Crystal & Space group & System & Method & Remark & Result & measured \\
\hline
Sr2NiO4 & Fd-3m & - & SevenNet-l3i5 (machine-learned potential) & - & lowest optical phonon at the zone centre (negative if imaginary) -41.40 cm⁻¹ & - \\
UKF$_{6}$ & R-3, rhombohedral & - & HISS & - & elastic constant C44 4.10 GPa; largest spin moment on one atom 0.855 μB; Poisson's ratio (Hill average) 0.290; longitudinal speed of sound in a polycrystal 1.912 km/s; transverse speed of sound in a polycrystal 1.040 km/s; elastic Debye temperature 133.1 K & - \\
Heusler AlRu$_{2}$Ti & - & - & rVV10 & - & bulk modulus 206 GPa & - \\
MnPt$_{4}$Al$_{5}$ & P4/mmm, tetragonal & - & PBEsol & - & elastic constant C13 174.7 GPa; elastic constant C33 201.1 GPa; elastic constant C44 85.62 GPa; largest spin moment on one atom 2.069 μB; Poisson's ratio (Hill average) 0.415 & - \\
Ruddlesden–Popper Ta$_{2}$SrK$_{2}$O$_{7}$ & - & under uniaxial strain of -2% in the [110] direction & PET-MAD-S 1.6 (machine-learned potential) & - & volume 14.3 Å³/atom & unstrained Ta2SrK2O7 (I4/mmm): volume = 14.42 Å³/atom (diffraction) \\
AgNb$_{8}$ & I4/mmm, tetragonal & - & PBEsol & - & density of states within about 0.2 eV of the Fermi level 0.955 states/eV per atom; shear modulus (Hill average) 43.97 GPa; Young's modulus (Hill average) 121.9 GPa; elastic constant C11 230.9 GPa; elastic constant C12 168.9 GPa; elastic constant C13 138.1 GPa & - \\
chromium(II) oxide & P4$_{2}$/mmc, tetragonal & - & PBEsol & doubtful & hole mass (harmonic mean over directions) 6.072 m_e & - \\
Bi$_{2}$FeZr$_{6}$ & P-62m, hexagonal & - & r²SCAN+rVV10 & - & volume 21.9 Å³/atom & - \\
Sn$_{2}$SeO$_{5}$ & P-42$_{1}$c, tetragonal & - & HSE06 & - & formation energy -0.95 eV/atom & - \\
CO & Pnma & at 0.5 GPa & r²SCAN+D3(BJ) & - & onset of strong absorption (10 per μm) 6.095 eV; reflectance at 589 nm 3.687 %; refractive index at 589 nm 1.475; extinction coefficient at 589 nm 0.000; refractive index at 193 nm 1.881; extinction coefficient at 193 nm 0.312 & CO (P213): refractive index = 1.3 (film, at 632.8 nm, 20 K, laser interferometry) \\
WTa$_{2}$Hf$_{3}$N$_{6}$ & P3m1, trigonal & - & rSCAN & - & computed band gap 0.00 eV & - \\
HfSnS$_{3}$Te & P3m1, trigonal & - & r²SCAN+rVV10 & - & density of states within about 0.2 eV of the Fermi level 0.217 states/eV per atom & - \\
ordered In$_{0.6}$Al$_{0.4}$N & C2/m, monoclinic & - & r2SCAN & - & lattice constant a 10.48 Å; lattice constant b 3.106 Å; lattice constant c 7.713 Å; density 7.089 g/cm³; mean distance to the nearest neighbour 2.135 Å; β of the conventional cell 119.1 ° & - \\
Al$_{2}$WTi$_{2}$ & C2/m, monoclinic & at 15 gigapascals & vdW-DF & - & density of states within about 0.2 eV of the Fermi level 0.656 states/eV per atom & - \\
Hf$_{2}$TaSe$_{6}$ & C2/m, monoclinic & - & r²SCAN+D3(BJ) & - & density 7.620 g/cm³; mean distance to the nearest neighbour 2.623 Å; lattice constant a 16.52 Å; lattice constant b 3.651 Å; lattice constant c 7.627 Å; β of the conventional cell 106.6 ° & - \\
C$_{10}$H$_{8}$Cl$_{2}$AgI$_{2}$N$_{2}$ & P-1, triclinic & - & r²SCAN+D3(BJ) & doubtful: a missing or small moment may come from starting with too little spin, or none & density of states within about 0.4 eV of the Fermi level 0.110 states/eV per atom & - \\